Crystal; Space group; Case; Theory; Remark; Result; experiment
GaPO4; P6222; -; MACE-MPA-0 (machine-learned potential); -; volume 15.5 Å³/atom; GaPO4 (P3121): volume 12.60 Å³/atom (173 K, diffraction)
BiPu₄N₃; Pm3̄m; -; v2-sregTM; -; magnetic moment 2.48 μB/atom; -
C₅H₄N₂Se₂; P2₁/m; -; HSE06+D3(BJ); -; volume 11.7 Å³/atom; -
ScY₃O₆; R3; -0.8% uniaxial strain along [0001]; r2SCAN+D3(BJ)-ATM; -; volume 13.6 Å³/atom; -
Al₃As₂Sb; Immm; -; PBEsol; -; lowest optical phonon at the zone centre (negative if imaginary) 56.99 cm⁻¹; -
Pb₂FeTaO₆ (lead iron tantalate); P4/mmm; -; PBEsol+DMFT; not the ground state; "largest lasting moment of a d shell in the paramagnet 4.656 μB; largest instantaneous moment of a d shell 4.687 μB"; -
Co6PtGe4; P3m1; -; PBEsol; -; "density of states within about 0.4 eV of the Fermi level 1.078 states/eV per atom; spin polarisation near the Fermi level -35.96 %; largest spin moment on one atom 1.367 μB"; -
Mo₃Te₄; R3̄; -1% uniaxial strain along [0001]; PET-MAD-S 1.6 (machine-learned potential); -; volume 26.3 Å³/atom; unstrained Mo3Te4 (R-3): volume 24.94 Å³/atom (293 K, diffraction)
TiCaCl₆; R3̄m; -; WC; "doubtful: it relaxed to a cell whose proportions differ from the given one's by over 8%; without LO-TO splitting"; highest zone-center phonon 371 cm-1; -
Sr2SH2; P-3m1; +4.5% shear strain between [1-100] and [0001]; WC; -; median energy of the optical transitions 6.222 eV; -
AlNaSiO₄; I4̄; on the lattice of AgAlSiO4; PBEsol; -; "shear modulus (Hill average) 33.81 GPa; Young's modulus (Hill average) 85.30 GPa; elastic constant C11 104.3 GPa; elastic constant C12 26.74 GPa; elastic constant C13 45.30 GPa"; unstrained AlNaSiO4 (nepheline, P63): shear modulus 28.2 GPa (natural mineral, Southeast Tuva), Young's modulus 77.4 GPa (natural mineral, Vishnevya Mts)
SnHf₄S₇Se₃; P3m1; +0.8% uniaxial strain along [11-20]; HSE06+D3; -; mean transverse strain -0.140 %; -